When CaCO₃ in Ama2 (external pressure of 5 GPa) is calculated with PET-OMat-S (machine-learned potential), the atomic volume is 11.8 Å^3/atom. As measured, CaCO3 (Ama2) at ambient pressure has a volume of 12.22 Å³/atom (diffraction). We ran DFT-r2SCAN on WMoS2Se2 in Pm (-1% biaxial strain in the (001) plane) and found that its computed bandgap is 0.87 eV. Experimentally, WMoS2Se2 (alloy, P63/mmc) has an optical gap of 1.74 eV (nanostructure, UV-Vis absorbance). We ran PET-MAD-S 1.6 (machine-learned potential) on Ti2HfCN2 in Imm2 (+1% uniaxial strain along [100], other dimensions held) and found that its energy relative to the unstrained structure is 1.457 meV atom⁻¹ and its uniaxial tensile stress (negative in compression) is 4.402 GPa. When ordered Ga₀.₂Al₀.₈N in R3m is calculated with DFT (LDA), the conduction-band effective mass is 0.37 m0.